Compound  Symmetry  lab value  Functional  Remark  Highest Γ-point phonon frequency [cm-1]
potassium tetrathioantimonate (K3SbS4)  I-43m, no. 217  K3SbS4 (Cmc21): highest zone-centre phonon = 390 cm⁻¹ (powder, Raman)  r2SCAN+rVV10  without LO-TO splitting  357
Mg4GeSi  R-3m, no. 166  -  r2SCAN  without LO-TO splitting  291
BaInGeF  P4/nmm, no. 129  -  r2SCAN+rVV10  without LO-TO splitting  242
TiV2C2  Immm, no. 71  -  r2SCAN  without LO-TO splitting  694